Calculated properties

Compound	Space group	Case	Functional	Remark	Result	lab value
BaTe2	I4/mcm	+2% biaxial strain in the (001) plane, other dimensions held	DFT (PBE)	-	m_h* (harmonic average over directions) 0.396 m₀; elastic strain energy 6.784 meV per atom; mean in-plane stress σ_∥ (positive = tensile) 1.302 GPa	-
monoclinic AlScCu2O4	P2/m, No. 10	-	SevenNet-l3i5+D3(BJ) (machine-learned potential)	-	E_form -2.19 eV per atom	-
tetragonal TiNbSn2O6	I4mm, No. 107	-	DFT-LDA	-	D(E) averaged from about 0.2 eV below to about 0.2 eV above E_F 0.253 states/eV per atom	-
monoclinic Co4YCeSi4	C2/m, No. 12	-2% biaxial strain in the (001) plane	DFT (PBE)	doubtful	D(E) averaged from about 0.2 eV below to about 0.2 eV above E_F 0.890 states/eV per atom	-
hexagonal Zn2CdO3	P63mc, No. 186	+2.4% uniaxial strain along [0001]	optB88-vdW	-	softest optical mode frequency at q = 0 (negative if unstable) 20.00 cm^-1	-
monoclinic SnSi3Ge4	Pm, No. 6	-	MACE-MPA-0 (machine-learned potential)	-	average volume per atom 23.4 Å³ per atom	-
CaCl2	Fm-3m	-	DFT (PBEsol)	without LO-TO splitting	highest optical phonon frequency at Γ 194 cm^-1	-
MgScSe2I	I-4m2	at 4.5 GPa	DFT (PBEsol)	without LO-TO splitting	highest optical phonon frequency at Γ 333 cm^-1	-
trigonal SnP	P-3m1, No. 164	-	DFT (PBEsol)	-	lattice parameter along the a axis 4.106 Å; unit cell dimension c 6.780 Å; crystal density 5.022 g/cm³; average nearest-neighbour interatomic distance 2.418 Å; closest interatomic contact involving tin 2.657 Å	a = 4.392, c = 6.04 Å (hexagonal); SnP (hexagonal): density = 4.98 g/cm³ (298 K)
rhombohedral GaBAsSb	R3m, No. 160	-	PBE+D3(BJ)	-	average volume per atom 20.6 Å³ per atom	-
cubic BiPt	Pm-3m, No. 221	-	r2SCAN meta-GGA	doubtful	average electron speed at the Fermi level 10.76 10⁵ m/s	-
GeS	-	ultrathin sheet, +0.5% biaxial strain in its plane	DFT (PBE)	without LO-TO splitting	highest optical phonon frequency at Γ 336 cm^-1	-
ScAlN2	R-3m	-	DFT (PBE)	-	static k value 33.7	-
monoclinic Ti2WNbO8	Cm, No. 8	-0.5% biaxial strain in the (001) plane	WC	-	D(E) averaged from about 0.4 eV below to about 0.4 eV above E_F 0.208 states/eV per atom	-
tetragonal SiS2	I-42d, No. 122	+1.5% biaxial strain in the (001) plane, other dimensions held	PBE+D3(BJ)	without LO-TO splitting	highest optical phonon frequency at Γ 543 cm^-1	unstrained SiS2 (bulk chain structure of edge-sharing tetrahedra, Ibam): highest zone-centre phonon = 630 cm⁻¹ (Raman)
ZrSiC2	P3m1	-	DFT (PBE)	-	average volume per atom 13.5 Å³ per atom	-
bcc Mo	-	-	DFT (PBE)	-	D(E) averaged from about 0.2 eV below to about 0.2 eV above E_F 0.608 states/eV per atom; average electron speed at the Fermi level 8.179 10⁵ m/s	-
Ru3Pt2Ni3	P4mm	-	rSCAN	-	D(E) averaged from about 0.2 eV below to about 0.2 eV above E_F 1.236 states/eV per atom	-
La2Co2AlB2	C2/c	-	DFT (PBE)	-	net magnetization 0.00 Bohr magnetons per atom	-
MoSSe	-	ultrathin sheet, +1.6% uniaxial strain in its plane, at right angles to a shortest lattice vector	DFT-LDA	doubtful	electron affinity 4.57 eV	-
rhombohedral As2GaAl2N5	R3m, No. 160	-	PET-OMAD-S (machine-learned potential)	-	average volume per atom 12.7 Å³ per atom	-
trigonal AlIn3Sb4	P3m1, No. 156	-	DFT (PBEsol)	-	E_form -0.06 eV per atom	-
tetragonal VGaMg2P4	I-4, No. 82	-1% biaxial strain in the (100) plane	DFT (PBEsol)	-	theoretical energy gap 0.00 eV	-
TlAlSb2	P-4m2	-	vdW-DF-cx	-	E_form 0.05 eV per atom	-
rhombohedral SbBPAs	R3m, No. 160	-	r2SCAN meta-GGA	-	density of states at the Fermi level 0.171 states/eV per atom; average electron speed at the Fermi level 6.477 10⁵ m/s	-
rhombohedral Bi2P2Te3	R-3m, No. 166	-	r2SCAN meta-GGA	doubtful	D(E) averaged from about 0.2 eV below to about 0.2 eV above E_F 0.124 states/eV per atom	-
trigonal Ni2Ir3Ru	P3m1, No. 156	-	PET-OMat-S (machine-learned potential)	-	average volume per atom 13.4 Å³ per atom	-
Ta2Mo3Co3	Amm2	at 9 GPa	EAM (force field)	-	average volume per atom 13.9 Å³ per atom	-
hexagonal In2SeS	P-6m2, No. 187	-	PBE+D3(BJ)	-	conduction-band effective mass 0.10 m₀	-
tetragonal Mn2AsCl	P4mm, No. 99	-	vdW-DF-cx	doubtful: it relaxed to a cell whose proportions differ from the given one's by over 8%	D(E) averaged from about 0.4 eV below to about 0.4 eV above E_F 0.274 states/eV per atom; largest local spin magnetic moment μ_spin 3.795 μ_B	-
orthorhombic Al2Ga2Bi2S9	Pbam, No. 55	-	DFT (PBEsol)	-	E_form -0.63 eV per atom	-
Sb4S3Te3	P2/m	-	MACE-MPA-0+D3(BJ) (machine-learned potential)	-	average volume per atom 27.7 Å³ per atom	-